According to r2SCAN meta-GGA, GdFeO3-type lanthanum titanium trioxide has a maximum atomic magnetic moment μ_max of 0.55 μB and a magnitude of the spin polarisation of the Fermi-level density of states of 0.00 %. In experiments on it, the ordered moment is 0.57 μB (for Ti, at a low temperature, by neutron diffraction, on a powder).
According to r2SCAN+rVV10, CuMg2Se6 (Pnnm) (remark: the magnetic order is undecided) has a maximum atomic magnetic moment μ_max of 0.15 μB, a saturation magnetization of 0.03 T, a magnitude of the spin polarisation of the Fermi-level density of states of 22 % and an energy gain of the FM state over the most stable alternative spin configuration of 0.0 meV per magnetic atom.
At the r2SCAN meta-GGA level, CoMn5S4 (Pm) shows a maximum atomic magnetic moment μ_max of 4.18 μB, a saturation magnetization of 0.00 T and an energy gain of the FM state over the most stable alternative spin configuration of -71 meV per magnetic atom.
At the r2SCAN+U+rVV10 level, Ni6GeO8 (Cmmm) shows a maximum atomic magnetic moment μ_max of 1.68 μB, a saturation magnetization of 0.00 T and an energy gain of the FM state over the most stable alternative spin configuration of -78.9 meV per magnetic atom.
At the r2SCAN+U level, Ba2CuO3 (Cmcm) shows a maximum atomic magnetic moment μ_max of 0.51 μB, a saturation magnetization of 0.00 T and an energy gain of the FM state over the most stable alternative spin configuration of -151 meV per magnetic atom.
At the r2SCAN meta-GGA level, YScTi (P63/mmc) shows a maximum atomic magnetic moment μ_max of 1.56 μB, a saturation magnetization of 0.00 T, a magnitude of the spin polarisation of the Fermi-level density of states of 0.00 % and an energy gain of the FM state over the most stable alternative spin configuration of -16 meV per magnetic atom.
According to r2SCAN+rVV10, Ba3NTe (P63/mmc) (remark: the magnetic order is undecided) has a maximum atomic magnetic moment μ_max of 0.02 μB, a saturation magnetization of 0.02 T and a magnitude of the spin polarisation of the Fermi-level density of states of 3 %.
At the r2SCAN meta-GGA level, GdAu3O6 (R-3) (remark: the magnetic order is undecided) shows a maximum atomic magnetic moment μ_max of 6.88 μB, a saturation magnetization of 0.62 T and an energy gain of the FM state over the most stable alternative spin configuration of 0.0 meV per magnetic atom.
At the r2SCAN+U level, CrVO4-type iron vanadate shows a maximum atomic magnetic moment μ_max of 3.99 μB, a saturation magnetization of 0.00 T and an energy gain of the FM state over the most stable alternative spin configuration of -23 meV per magnetic atom. In experiments on FeVO4 (P-1), the ordered moment is 4.51 μB (for Fe, the largest of three sites, along the ellipse's major axis, at 2 K, by neutron diffraction).
At the r2SCAN+rVV10 level, CsGdS2 (P63/mmc) shows a maximum atomic magnetic moment μ_max of 6.97 μB, a saturation magnetization of 0.00 T and an energy gain of the FM state over the most stable alternative spin configuration of -2 meV per magnetic atom.
According to r2SCAN+U, Ti2VO4 (Fdd2) has a maximum atomic magnetic moment μ_max of 2.00 μB, a saturation magnetization of 0.16 T and an energy gain of the FM state over the most stable alternative spin configuration of 3 meV per magnetic atom.
According to r2SCAN+U, RbNaMo2O4 (P2/m) has a maximum atomic magnetic moment μ_max of 1.79 μB, a saturation magnetization of 0.00 T and an energy gain of the FM state over the most stable alternative spin configuration of -65 meV per magnetic atom.
At the r2SCAN meta-GGA level, Ti4V4Fe15Si9 (F-43m) (remark: the magnetic order is undecided) shows a maximum atomic magnetic moment μ_max of 1.49 μB, a saturation magnetization of 0.03 T and a magnitude of the spin polarisation of the Fermi-level density of states of 2 %.
According to r2SCAN+rVV10, BaMn2Te5 (P4/nmm) has a maximum atomic magnetic moment μ_max of 4.27 μB, a saturation magnetization of 0.00 T, a magnitude of the spin polarisation of the Fermi-level density of states of 0.00 % and an energy gain of the FM state over the most stable alternative spin configuration of -302 meV per magnetic atom.
According to r2SCAN meta-GGA, TiVFe4Si2 (R-3m) has a maximum atomic magnetic moment μ_max of 1.00 μB, a saturation magnetization of 0.00 T, a magnitude of the spin polarisation of the Fermi-level density of states of 0.00 % and an energy gain of the FM state over the most stable alternative spin configuration of -24 meV per magnetic atom.
At the r2SCAN+U level, Nd4NiMn3O12 (P-1) (remark: 4f moments left out) shows a maximum atomic magnetic moment μ_max of 3.36 μB, a saturation magnetization of 0.65 T and an energy gain of the FM state over the most stable alternative spin configuration of 16 meV per magnetic atom.
At the r2SCAN meta-GGA level, SrC3H (P-3m1) (remark: the magnetic order is undecided) shows a maximum atomic magnetic moment μ_max of 0.03 μB, a saturation magnetization of 0.04 T and a magnitude of the spin polarisation of the Fermi-level density of states of 13 %.